DFT results

monoclinic InGaO3 (space group C2/m) was studied in DFT-PBEsol, where its volume equals 12 Å³/atom. In experiments on InGaO3 (P63/mmc), the volume is 11.42 Å³/atom (diffraction).
La₆YLuO₁₂ (space group R-3, #148) was studied in MACE-MPA-0 (machine-learned potential), where its volume equals 18 Å³/atom.
Within DFT-PBE, CoCuGa3 (space group P3m1) is found to have a volume of 15 Å³/atom.
Within DFT-PBEsol, LiMgPtSn (space group F-43m, #216) is found to have a volume of 17 Å³/atom. Experimentally, it has a volume of 16.36 Å³/atom (diffraction).
Within SevenNet-0 (machine-learned potential), BaHfO₂ (space group R3m, #160) is found to have a volume of 21 Å³/atom.
Ta₈CoNi₃ (space group P422, #89) was studied in PET-OMat-S (machine-learned potential), where its volume equals 16 Å³/atom.
MoSTe (space group Cm) was studied in rVV10, where its volume equals 23 Å³/atom.
ordered Sn₀.₅Si₀.₂₅Ge₀.₂₅O₂ (space group P1, #1) was studied in DFT (LDA), where its volume equals 17 Å³/atom.
Zn2HfGeO6 (space group R3) was studied in DFT-PBEsol, where its volume equals 10 Å³/atom.
ordered In₀.₂Ga₀.₄Al₀.₄N (space group Cm, #8) was studied in PET-OMat-S+D3(BJ) (machine-learned potential), where its volume equals 12 Å³/atom.
Within MACE-MPA-0+D3(BJ) (machine-learned potential), 2H-silicon carbide (space group P6₃mc, #186) is found to have a volume of 10 Å³/atom. In the lab, it shows a volume of 10.34 Å³/atom (diffraction).
Within DFT-PBE, ordered Hf₀.₅Ti₀.₅Si (space group Pmc2₁, #26) is found to have a volume of 16 Å³/atom.
MoTe2 (space group P21/m) was studied in PBE+D3(BJ), where its volume equals 24 Å³/atom. As measured, MoTe2 (P63/mmc) has a volume of 24.96 Å³/atom (diffraction).
zinc-blende aluminium phosphide was studied in DFT-r2SCAN, where its volume equals 20 Å³/atom.
Within DFT-r2SCAN, ordered Ba₀.₅Sr₀.₅Si₂ (space group C222₁, #20) is found to have a volume of 24 Å³/atom.
PbSiGe2 (space group R3m) was studied in DFT-PBEsol, where its volume equals 26 Å³/atom.